Computed values

amorphous Al2O3 with 7.2 OH per nm², MoO2Cl2 adsorbed on a full inhibitor layer of 1-octanethiol (bound by OctSH + OH* → C8H17S* + H2O; 4.5 per nm²), 1.11 nm² cell, gas at 10 Pa
functional: transition-state theory on optB88-vdW//r2SCAN+rVV10
remark: not checked against measurements; one patch of a glass that a learned potential made; the slab has a lower form; with estimated vibrations
log10 of the equilibrium fractional coverage by the intact molecule at 400 °C, ignoring reactions: -9.5

B2 TiRh
functional: RPBE
remark: not checked against measurements; the lattice has imaginary phonons at 295 K in one or more functionals
spin-summed Fermi surface area: 55.5 Å⁻²
mean Fermi velocity v_F: 3.92 ×10⁵ m/s
density of states at the Fermi level: 1.48 states/(eV atom)

Ru (space group P63/mmc), Be substituting for Ru at the unstable stacking fault for 1/3[-12-10] slip on (10-10)
functional: RPBE on r2SCAN geometries
remark: not checked against measurements
segregation energy at the site closest to the fault plane (negative = bound): -0.165 eV
segregation energy at the lowest-energy site near the fault (negative = bound): -0.541 eV

gallium zinc oxide (amorphous, 1 Ga per 1 Zn), O atom (bonded to 1 Ga and 3 Zn; 3.11 Å from the defect) at interstitial H (charge -1; as a hydroxyl; nearest metals Ga at 2.4 Å, Zn at 2.4 Å, Zn at 2.7 Å, Zn at 3.1 Å and Zn at 3.2 Å)
functional: HSE06 on r2SCAN geometries
remark: such values missed their lab check; a learned potential made the glass; metals trap two of the electrons, and in HSE06 such forms are almost never as stable as charge +1; includes a lasting rearrangement of the glass
¹⁷O quadrupole coupling constant (C_Q): -1.95 MHz

Ga3 Pd1 Sr1 (space group Cmcm), geometry optimized at the r²SCAN level, axis convention c < a < b
functional: HSE06 + Boltzmann transport with a constant mean free path
remark: the same calculation in r2SCAN missed its lab check
Hall carrier concentration n_H at 295 K (from the magnitude of the mean R_H): 3.38 ×10²² cm⁻³
Hall mobility at 295 K normalized to a 1 nm mean free path: 0.828 cm²/(V s)

reaction MoCp(CO)2* → MoCp(CO)* + CO* on Mo(110)
functional: harmonic transition-state theory on rev-vdW-DF2
remark: this method missed its lab check on barriers
log10(k_f/s⁻¹) at 200 °C: 3.3
log10(k_f/s⁻¹) at 300 °C: 5.1
log10(k_f/s⁻¹) at 400 °C: 6.3

Ir4 cluster adsorbed on clean GaN(10-10), non-reacted adsorption configuration
functional: r2SCAN+rVV10
remark: this method missed its lab check; a larger cell may hold a lower, longer shape; the flat form isn't level
energy of the heaped or upright form less the flat-lying form: 0.53 eV

reaction Al(MeCp)I2* → Al(MeCp)I* + I* on Al/Sc-terminated Al3Sc(111)
functional: harmonic transition-state theory on r2SCAN+rVV10//rev-vdW-DF2
remark: the same calculation in rev-vdW-DF2 missed its lab check on barriers
log10(k_f/s⁻¹) at 200 °C: 11.4
log10(k_f/s⁻¹) at 300 °C: 11.6
log10(k_f/s⁻¹) at 400 °C: 11.7
reactive sticking coefficient at 300 °C (log10): 0.0

gas-phase ligand-exchange reaction TaCl5 + AlI3 → TaCl4I + AlClI2
functional: collision-limit rate theory on ωB97M-V//ωB97X-D3(BJ)
remark: not checked against measurements; no saddle was found, and the real rate may be far lower
log₁₀ of an upper limit to the reaction efficiency per collision at 100 °C in the high-pressure limit: -0.2
log₁₀ of an upper limit to the reaction efficiency per collision at 200 °C in the high-pressure limit: -0.1
log₁₀ of an upper limit to the reaction efficiency per collision at 300 °C in the high-pressure limit: -0.1
log₁₀ of an upper limit to the reaction efficiency per collision at 400 °C in the high-pressure limit: -0.1

Si2N2O (space group Cmc21), vacancy of O next to interstitial H, charge -2, spin 1/2, about C1 symmetry, nucleus: O with 2 Si at 1.62 to 1.64 Å, 3.73 Å from the atom with the most spin
functional: HSE06 hybrid DFT
¹⁷O isotropic hyperfine coupling constant: -7.40 MHz
oxygen-17 anisotropic hyperfine constant b, defined by A∥ = a + 2b: -2.18 MHz
¹⁷O quadrupolar coupling constant C_Q: -4.98 MHz
quadrupolar asymmetry parameter η_Q: 0.16
local spin population from Voronoi analysis: 0.026 electrons
l = 0 projected spin population in the atom's PAW sphere: 0.001 electrons

free-standing (100) slab of nonpolar orthorhombic (Pbcn) HfO2 with 6 cation layers, indexed in a 4.9 × 5.7 × 5.2 Å basis, double-sided replacement of oxygen with NH, 1 per side per 30 Å² cell
functional: one-shot HSE06 on r2SCAN+rVV10 orbitals and geometries
remark: not checked against measurements
E_surf (mean of both faces, relative to the crystal and free NH3 and H2O at 0 K): 2.65 J/m2
ΔE vs. bulk m-phase (P21/c) and free NH3 and H2O at 0 K: 882.8 meV per cation
energy of the uncleaved crystal above the bulk monoclinic phase (space group P21/c): 65.4 meV per cation
energy per O-to-NH exchange on the clean film by reaction with NH3 and loss of H2O (products minus reactants): 1.292 eV

cubic AlSb, As_Al defect
functional: r2SCAN+rVV10 with HSE06 band edges
zero-phonon transition energy for electron capture by the q = +1 defect: 1.07 eV
E_rel (e⁻ capture at q = +1): 0.12 eV
average phonon energy ⟨ħω⟩ for electron trapping at a defect of charge +1: 30 meV
lower limit on the Huang–Rhys factor for electron capture by a center of charge +1: 4.1
classical barrier for nonradiative electron capture in the +1 charge state: 1.80 eV
free-to-bound emission linewidth at room temperature (electron capture in charge state +1): 0.20 eV

clean Ir(111) surface, I atom (bonded to Hf, and to 3 Ir of the surface) of intact adsorbed HfI4, adsorbate coverage of 0.98 per nm²
functional: PBEsol ΔSCF on r2SCAN+rVV10 geometries
remark: not checked against measurements; partly dissociated, with a bond stretched by over 18%; at best metastable, as a reacted form is lower
I 3d5/2 BE shift (after adding the work function of the surface without adsorbates, reference: I attached to Hf in HfI4 vapor): -0.64 eV

Mo1 N1 Ta1 (space group P4/nmm)
functional: r2SCAN meta-GGA
remark: the lattice has imaginary phonons at 295 K in one or more functionals
lattice parameter a: 3.0775 Å
c-axis length: 7.8151 Å
expt.: a = 3.081, c = 7.8 Å (diffraction)

rutile GeO2, Vac_O–Vac_Ge complex, charge -1, spin 1/2, about Cs symmetry, nucleus: Ge with 6 O at 1.87 to 1.90 Å, 1.9 Å from the atom with the most spin
functional: PBEsol on HSE06 geometries
remark: the isotropic part lacks core polarization
isotropic ⁷³Ge hyperfine constant: 11.5 MHz
uniaxial part (A∥ − A_iso)/2 of the Ge-73 hyperfine tensor: 0.19 MHz

As1 Cu1 Hf1 Si1 (space group P4/nmm), r²SCAN geometry
functional: r2SCAN meta-GGA
mean Fermi velocity v_F: 7.60 ×10⁵ m/s

a-SiO2 with 4.1 Si-CH3 groups/nm², etch step (*O)2Si(CH3)2 + HF(g) + HF(g) → (*O)2SiF(CH3) + CH4(g) + HF(g) (HF replacing CH3, with a second HF as the proton's relay), central Si with r(Si–O) = 1.64, 1.65 Å and r(Si–C) = 1.84, 1.85 Å before reaction, scissile bond 1.85 Å, A_cell = 1.45 nm²
functional: transition-state theory on HSE06-D3(BJ)//r2SCAN+rVV10 with a CCSD(T) cluster correction
remark: r2SCAN+rVV10 missed its lab check on barriers; may include the release of crowding strain; one patch of a glass that a learned potential made; one site of one small amorphous model
log10 of the elementary-step rate constant in s⁻¹ from the adsorbed state at T = 25 °C: -26.7
log10 of the elementary-step rate constant in s⁻¹ from the adsorbed state at T = 250 °C: -10.3
log10 of the elementary-step rate constant in s⁻¹ from the adsorbed state at T = 600 °C: -1.6

cubic GaP, H_i defect, charge 0, spin 1/2, about C3v symmetry, nucleus: P with 4 Ga at 2.36 Å, 5.96 Å from the atom with the most spin, mean of 3 alike
functional: DD-PBE0 on HSE06 geometries
remark: this charge is never the stable one; the isotropic part lacks core polarization
isotropic ³¹P hyperfine coupling constant: 28.9 MHz
anisotropic part of the ³¹P hyperfine tensor, (A∥ − a_iso)/2: 3.86 MHz

gas-phase unimolecular decomposition of the CoH(CO)3 cation to the CoH(CO)2 cation and neutral CO
functional: ωB97M-V//ωB97X-D3(BJ)
remark: not checked against measurements; unsure, as CCSD(T) disagrees; the double hybrid and the other functionals disagree
0 K dissociation energy: 1.35 eV

zinc blende Al0.67Sc0.33N doped with Ge on 6.25% of cation sites, charge-compensated by cation vacancies on 2.08% of cation sites, zero pressure, one Al28Sc16Ge3N48 SQS
functional: r2SCAN+rVV10
remark: not checked against measurements
energy relative to the wurtzite phase: 101.8 meV per formula unit

gas-phase dissociation Cu(OtBu)⁺ → Cu⁺ + OtBu
functional: ωB97M-V//ωB97X-D3(BJ)
remark: not checked against measurements
0 K dissociation energy: 2.31 eV

amorphous TiO2 with 4.1×10¹⁴ OH/cm², reaction O-H* + Hf(MeCp)2Me2 → O-Hf(MeCp)Me2* + MeCpH (Hf(MeCp)2Me2 = dimethylbis(methylcyclopentadienyl)hafnium), in-plane cell area 1.46 nm²
functional: optB88-vdW//r2SCAN+rVV10
remark: not checked against measurements; one patch of a glass that a learned potential made
reaction energy including product desorption, relative to the separated reactants: -0.75 eV

3C-SiC (space group F-43m), interstitial Ga (Ga_i) diffusion, path: the lowest for long-range travel, charge +3
functional: HSE06 hybrid DFT
remark: a rival form or path lies close; not checked against measurements
volume of migration, defined as +∂E_m/∂p: 1.7 Å^3
∂E_m/∂ε_biax in the (001) plane, tensile strain positive: -33 meV/%
minimum strain derivative of the migration barrier over orientations, uniaxial stress along [110] (tensile strain positive): -60 meV/%
max. dE_m/dε over orientations (uniaxial stress ∥ [110], tensile ε > 0): 25 meV/%

gas-phase electron-impact dissociative ionization SbFCl + e⁻ → F⁺ + SbCl + 2e⁻
functional: B2GP-PLYP-D3(BJ)//ωB97X-D3(BJ)
remark: not checked against measurements
thermochemical threshold E_th(0 K): 21.69 eV